DFT results

Ru3Ir2Cu2 (R-3m) / MACE-MPA-0 (machine-learned potential) / average volume per atom 13.7 A^3/atom
MoZr$_4$N$_4$ (I4/m), -1.5% biaxial strain parallel to (001) / PBEsol / average volume per atom 12.2 A^3/atom
CaHOBr (P63mc) / r2SCAN / bulk modulus B 44 GPa
Na$_2$BaGeSSe$_3$ (P1) / r2SCAN / direction-averaged hole mass m$_h$ (harmonic mean) 1.055 m₀
SnCo$_2$Hf (P4$_2$/mmc), (110)-layered antiferromagnetic order / PBEsol / average volume per atom 14.7 A^3/atom [observed: SnCo2Hf (Fm-3m): volume = 15.03 Å³/atom (diffraction)]
Co$_7$Fe (Pmmm) / GAM / net magnetic moment μ 1.90 μB per atom
SrYLuF8 (C2/m) / PET-MAD-S 1.6 (machine-learned potential) / Debye temperature derived from elastic moduli 344.3 K
TlPdZrLi (P-43m) / r²SCAN+rVV10 / density of states N(E) averaged over approximately E$_F$ ± 0.4 eV 0.308 states/eV per atom
SrMn2O8 (P-3m1) / PET-OMat-S+D3(BJ) (machine-learned potential) / c$_{11}$ 49.89 GPa / c$_{12}$ 18.09 GPa / c$_{13}$ 14.29 GPa / c$_{33}$ 21.16 GPa / c$_{44}$ -1.04 GPa
AgYF4 (P4/mmm) / r2SCAN / strong optical absorption onset E$_{onset}$ at 10 μm⁻¹ 6.198 eV / reflectance R at λ = 589 nm 5.381 % / n at 589 nm 1.604 / k at 589 nm 0.000 / n at 193 nm 1.828 / k at 193 nm 0.258
wurtzite manganese(II) selenide / PBEsol (remark: not the ground state) / net magnetic moment μ 2.48 μB per atom
LaKF4 (P4/mmm) / HSE06 / E$_f$ -3.90 eV/atom
Sr$_4$SiGeO$_8$ (Cmmm) / LAK / CBM effective mass 0.44 m₀
B2 YMg / HSE12+SOC / density of states N(E) averaged over approximately E$_F$ ± 0.2 eV 0.854 states/eV per atom / average band velocity magnitude at E$_F$ 4.370 10⁵ m/s / Voigt–Reuss–Hill shear modulus 27.93 GPa / VRH-averaged elastic modulus E 69.50 GPa / c$_{11}$ 61.42 GPa / c$_{12}$ 37.15 GPa [observed: shear modulus = 26.8 GPa (Voigt average from measured stiffnesses), C11 = 53.3 GPa, C12 = 36.4 GPa]
ZnPd$_2$Ag (P4/mmm), relaxed from Cmmm / PBEsol (remark: doubtful: differences from other cells or methods may come from unequal k-meshes, smearings or other settings) / bulk modulus B 161 GPa
In2BiS (P4/mmm) / PBEsol / c$_{13}$ 24.87 GPa / c$_{33}$ 123.5 GPa / c$_{44}$ 18.04 GPa / ν$_{VRH}$ 0.309 / v$_L$ (polycrystal) 3.451 km/s / polycrystalline transverse sound velocity 1.815 km/s
Pb$_4$CdSe$_5$ (I4/mmm) / PET-OMat-S (machine-learned potential) / min. optical phonon freq. at Γ (imag. as negative) -52.27 cm⁻¹
ordered Hg$_{0.5}$Zn$_{0.5}$Se (P6$_3$mc) / PBEsol / average volume per atom 25.6 A^3/atom
GaIn$_2$PAs$_2$ (Pm) / r2SCAN / strong optical absorption onset E$_{onset}$ at 10 μm⁻¹ 1.978 eV / reflectance R at λ = 589 nm 37.48 % / n at 589 nm 4.037 / k at 589 nm 0.676 / n at 193 nm 1.335 / k at 193 nm 2.626
Co$_3$Ru$_6$Mo (P3m1), under biaxial strain of +3% in the (10-10) plane, other dimensions fixed / PBEsol / net magnetic moment μ 0.44 μB per atom
C$_{12}$H$_{11}$Cl$_3$CoN$_6$ (P-1) / SCAN0 / maximum spin magnetic moment on a single atom 2.696 μB
ordered CdS$_{0.8}$Se$_{0.2}$ (R3m), +1% biaxial strain parallel to (0001) / PET-OMAD-S (machine-learned potential) / strain-induced change in total energy 1.443 meV/atom / ⟨σ$_∥$⟩ (tension positive) 0.921 GPa
Ag2GaBSe4 (Ama2) / PBEsol / density ρ 5.837 g/cm³ / average nearest-neighbor distance 2.239 angstrom / cell parameter a 8.081 angstrom / lattice parameter b 8.151 angstrom / unit-cell edge length c 10.58 angstrom
AgCu$_2$ (I4/mmm), at the lattice parameters of Pd$_2$Ag / PBEsol / density of states N(E) averaged over approximately E$_F$ ± 0.2 eV 0.335 states/eV per atom / average band velocity magnitude at E$_F$ 9.553 10⁵ m/s / Voigt–Reuss–Hill shear modulus 25.17 GPa / VRH-averaged elastic modulus E 66.38 GPa / c$_{11}$ 130.4 GPa / c$_{12}$ 26.58 GPa
PbMg$_7$ (P-6m2) / MACE-MPA-0 (machine-learned potential) / min. optical phonon freq. at Γ (imag. as negative) 71.35 cm⁻¹
Cs2CuCo3F12 (R-3m) / r2SCAN / maximum spin magnetic moment on a single atom 3.110 μB
InSr (Cmcm) / PET-OMAD-S (machine-learned potential) / Voigt–Reuss–Hill shear modulus 17.25 GPa / VRH-averaged elastic modulus E 42.63 GPa / energy relative to the R-3m phase -103.3 meV/atom / ν$_{VRH}$ 0.236 / v$_L$ (polycrystal) 3.186 km/s / polycrystalline transverse sound velocity 1.873 km/s
gamma-GaSe (R3m), +1% uniaxial strain along [11-20] / optB88-vdW / calculated direct band gap 0.859 eV [observed: unstrained GaSe (R3m): band gap = 2.0 eV]
NiIrFeTa (Pmmm) / LDA / average volume per atom 12.6 A^3/atom
Zn4TeSSe2 (Cm), -1.2% uniaxial strain along [010] / Stillinger-Weber (force field) / average volume per atom 23.5 A^3/atom
Ti$_2$N$_2$O (P-3m1) / r2SCAN / density ρ 4.678 g/cm³ / average nearest-neighbor distance 2.024 angstrom / cell parameter a 3.266 angstrom / unit-cell edge length c 5.372 angstrom / average O-site bond length (12 nearest neighbors) 2.513 angstrom
CaLa2O4 (Fd-3m) / PBEsol+D3 (remark: doubtful: it includes the strain energy of another functional's geometry) / E$_f$ -3.20 eV/atom